Simulation summary

Within PBEsol, ordered Hf0.5Zr0.5O2 in I4_1/a, #88 is found to have an atomic volume of 11 Å³/atom.
Within PET-OMAD-S (machine-learned potential), Hf3CN2 in I4/mmm is found to have an atomic volume of 12 Å³/atom.
diamond (carbon) was studied in r2SCAN, where its atomic volume equals 6 Å³/atom. In the lab, C (Fd-3m) shows a volume of 5.67 Å³/atom (diffraction).
Within MACE-MPA-0 (machine-learned potential), Ca4SnPbO8 in P2/m is found to have an atomic volume of 14 Å³/atom.
rock-salt SrO in Fm-3m was studied in rigid-ion Morse (force field), where its atomic volume equals 17 Å³/atom. Experiment gives it a volume of 14.99 Å³/atom (diffraction).
Within PBEsol, Ta2Nb2Mo2C3 in C2/m is found to have an atomic volume of 13 Å³/atom.
Within PET-OMAD-S (machine-learned potential), Pd8SnPb3Ge4 in Cm is found to have an atomic volume of 18 Å³/atom.
AlH3 (alane) in Pnnm, #58 was studied in PBEsol, where its atomic volume equals 9 Å³/atom. In the lab, it shows a volume of 9.52 Å³/atom (293 K, diffraction).